Computed values

formula, symmetry, system, theory, remark, volume [Å³/atom], observed
Ag2LiPCl6, "R3, rhombohedral", (0001) in-plane biaxial strain of -1%, r2SCAN+D3(BJ), -, 31.1, -
PdTa, "P4/nmm, tetragonal", -, r2SCAN, -, 16.4, -
Nb8Mn, Fmmm, at 4 GPa, PET-OMat-S (machine-learned potential), -, 17.1, -
chalcopyrite-type zinc germanium phosphide, -, -, HSE06, -, 20.1, volume 20.05 Å³/atom (diffraction)
SnY3Mg2, "P-3m1, trigonal", (0001) in-plane biaxial strain of +1.2%, SevenNet-0 (machine-learned potential), -, 27.6, -
In3PtPd2Ti3, "P-62m, hexagonal", +2.4% axial strain in the [0001] direction, HISS, doubtful, 18.1, -
Ta5NbS8, Pm, at 4.5 GPa, PBEsol, -, 18.0, -
GaZnCo2Pt2Hf2, "P-4m2, tetragonal", +0.75% axial strain in the [110] direction, PBEsol, -, 14.7, -
F (fluorine), "R-3m, rhombohedral", -, vdW-DF2, -, 13.8, -
HfNbCN, "R3m, rhombohedral", -, PET-OMat-S (machine-learned potential), -, 11.7, -
Ruddlesden–Popper Sr3Ti2O7, I4/mmm, -3% biaxial strain in the (110) plane, PBEsol, -, 12.3, unstrained Sr3Ti2O7 (I4/mmm): volume 12.92 Å³/atom (diffraction)
InGaAl8As4Sb6, Pm, -, r2SCAN, -, 27.2, -
TiHf3C2S2, "P-3m1, trigonal", (0001) in-plane biaxial strain of +1.2%, PET-OMAD-S (machine-learned potential), -, 14.1, -
NbMo3Se7Te, P3m1, -, rev-vdW-DF2, -, 21.4, -
YBi (yttrium bismuthide), "Pm-3m, cubic", -, rMS-RPBEl, -, 29.4, -
CuFeC5N6O, "I4mm, tetragonal", (110) in-plane biaxial strain of +0.8%, r2SCAN, -, 19.8, -